At the DFT (PBEsol) level, delta-Ni2Al3 [P-3m1] shows a calculated band-gap energy of 0.00 eV.
At the DFT (PBEsol) level, tetragonal Y2MgSiN4 [I-42m, #121] shows a C13 of 116.2 GPa, a C33 of 117.2 GPa, a C44 of 44.50 GPa, a Hill-averaged Poisson ratio of 0.383, an aggregate compressional wave velocity V_P of 6.247 km s⁻¹ and a S-wave velocity of the polycrystalline material of 2.721 km s⁻¹.
According to PET-OMat-S (machine-learned potential), tetragonal NiCoAu10 [I4/mmm, #139] (remark: not the ground state) has a frequency of the lowest Γ-point optical mode (negative values denote imaginary frequencies) of 36.16 cm⁻¹.
According to DFT (r2SCAN), tetragonal Bi2Ga3CuTe2 [P-4m2, #115] (remark: without LO-TO splitting) has an ω_max(Γ) of 211 cm⁻¹.
According to PET-OMAD-S (machine-learned potential), alpha-quartz SiO2 [P3221] (at 1.5 GPa) has a mean atomic volume of 12.3 A^3/atom. Experiment gives SiO2 (P3221) at ambient pressure a volume of 12.56 Å³/atom (diffraction).
At the DFT (PBEsol) level, rhombohedral YLaS2 [R3m, #160] shows a Debye temperature from elastic constants of 358.7 K.
At the DFT (r2SCAN) level, vacancy-ordered double perovskite Cs2TeBr6 shows a conduction-band effective mass of 0.46 m_0.
At the rVV10 level, monoclinic ScClI2 [C2/m, #12] shows a directionally averaged hole effective mass (harmonic mean) of 0.774 m_0, a G_Hill of 6.28 GPa, an isotropic Young's modulus in the Voigt–Reuss–Hill (VRH) scheme of 16.39 GPa and a Hill-averaged Poisson ratio of 0.305.